Computed values

hexagonal AlMo₄GeC₂ (space group P6̄m2, no. 187) | DFT (r2SCAN) | volume: 13.3 Å³/atom
tetragonal NiMoNb₂ (space group P4/mmm, no. 123) | DFT-PBEsol | volume: 15.2 Å³/atom
orthorhombic Bi₂Se₃ (space group Pnma, no. 62), under uniaxial strain of -1.5% in the [010] direction | DFT-PBEsol | volume: 27.3 Å³/atom; vs experiment: unstrained Bi2Se3 (Pnma): volume = 28.11 Å³/atom (diffraction)
rhombohedral SnSc₂CdO₆ (space group R3, no. 146) | DFT (LDA) | calculated smallest direct gap: 2.623 eV
orthorhombic InLaCa₂S₄ (space group Imma, no. 74), Imma-type order, 62% pairs of dissimilar atoms | TM (remark: doubtful: it includes the strain energy of another functional's geometry) | energy relative to the P2/m order: 8.537 meV/atom
trigonal Si₅Ge₆C (space group P3m1, no. 156), under uniaxial strain of +1.5% in the [0001] direction | hybrid DFT (HSE06) | calculated band gap: 0.00 eV
orthorhombic Pt₂Co₅Ir (space group Amm2, no. 38) | MACE-MPA-0 (machine-learned potential) | shear modulus (Hill average): 105.4 GPa | Young's modulus (Hill average): 275.2 GPa | Poisson's ratio (Hill average): 0.305 | longitudinal speed of sound in a polycrystal: 5.124 km/s | transverse speed of sound in a polycrystal: 2.712 km/s | elastic Debye temperature: 386.8 K
trigonal Pd₃TeSSe₄ (space group P3m1, no. 156) | DFT (r2SCAN) | density of states within about 0.2 eV of the Fermi level: 0.414 states/eV per atom
tetragonal Cu₂Pt₅Zr (space group I4/mmm, no. 139) | DFT (r2SCAN) | formation energy: -0.63 eV/atom
cubic CoCr₂ (space group Fd3̄m, no. 227), with the lattice vectors of Cr₂Ru | DFT (r2SCAN) | net magnetic moment: 0.45 μB/atom
rhombohedral TiCaF₆ (space group R3̄, no. 148) | HLE17 | onset of strong absorption (10 per μm): 5.074 eV | reflectance at 589 nm: 4.081 % | refractive index at 589 nm: 1.506 | extinction coefficient at 589 nm: 0.000 | refractive index at 193 nm: 1.210 | extinction coefficient at 193 nm: 0.181
rhombohedral SnTiZrS₆ (space group R3, no. 146), biaxially strained by -1% in the (0001) plane | HSE06+D3 | lattice constant a: 6.136 Å | lattice constant c: 18.09 Å | density: 3.802 g/cm³ | mean distance to the nearest neighbour: 2.454 Å | shortest distance from Ti to its first shell of neighbours: 2.427 Å | longest distance from Ti to its first shell of neighbours: 2.429 Å
monoclinic CuCo₅ (space group P2/m, no. 10), biaxially strained by +3% in the (010) plane | DFT-PBEsol | longest distance from Co to its first shell of neighbours: 2.560 Å | strain normal to the (010) plane: -1.858 %
trigonal In₄Se₃S (space group P3m1, no. 156) | PET-OMat-S+D3(BJ) (machine-learned potential) | formation energy: -0.51 eV/atom
trigonal ReTa₂S₄Se₂ (space group P3m1, no. 156) | rVV10 | volume: 20.8 Å³/atom
Ge6TiTe8 (space group R-3) | rev-vdW-DF2 | volume: 30.0 Å³/atom
rhombohedral Li₂Rh₃ (space group R3̄m, no. 166) | PBEsol+DMFT | largest lasting moment of a d shell in the paramagnet: 0.151 μB | largest instantaneous moment of a d shell: 1.297 μB | mass enhancement of the quasiparticles: 1.228
tetragonal CuSrSCl (space group P4/nmm, no. 129) | OFR2 | mean electron effective mass: 0.41 m_e
BiSb3S2Se2Te2 (space group Cm) | rev-vdW-DF2 | formation energy: -0.29 eV/atom
tetragonal Pd₂SSe (space group P4̄m2, no. 115) | DFT (r2SCAN) | density of states within about 0.2 eV of the Fermi level: 0.265 states/eV per atom | mean Fermi velocity: 1.981 10⁵ m/s
tetragonal UPSe (space group P4/nmm, no. 129), under uniaxial strain of +1.6% in the [001] direction | hybrid DFT (HSE06) | density of states within about 0.2 eV of the Fermi level: 0.269 states/eV per atom | spin polarisation near the Fermi level: 30.80 % | largest spin moment on one atom: 2.004 μB | energy relative to the unstrained cell: 1.548 meV/atom | uniaxial stress, positive in tension: 1.331 GPa; vs experiment: unstrained UPSe (ZrSiS type, P4/nmm): ordered moment = 1.4 μB (for U)
Hf3RhNi2Al3 (space group P-62m) | r2SCAN+rVV10 | formation energy: -0.72 eV/atom
AgAlTe2 (space group Pna21) | DFT-PBEsol (remark: doubtful) | static dielectric constant: 10.5
Al3Mo2Cu (space group P4/mmm) | DFT (r2SCAN) | calculated band gap: 0.00 eV